We ran SevenNet-0 (machine-learned potential) on VAu8 in No. 139 (remark: not the ground state) and found that its formation energy is 0.02 eV/atom.

When a neutral S-on-Te antisite (site 1 of 4) in Pb5SnS2Te4 in Pm (24-atom cell) is calculated with r²SCAN, the calculated widest gap near the Fermi level is 0.687 eV and the calculated gap between filled and empty levels is 0.687 eV.

We ran vdW-DF-cx on neutral F at an interstitial site (F_{i}) in ordered SrHf0.5Ti0.5O3 in No. 12 (30-atom supercell) and found that its net spin moment of the cell is 1 μB and its largest spin moment on one atom is 0.456 μB.

When a Rh dopant on an Al site (Rh_{Al}) in chalcopyrite AgAlTe2 (site fraction 1/8) is calculated with r²SCAN, the calculated widest gap near the Fermi level is 0.614 eV and the calculated gap between filled and empty levels is 0.000 eV. Experiment gives undoped AgAlTe2 (I-42d) a band gap of 2.3 eV.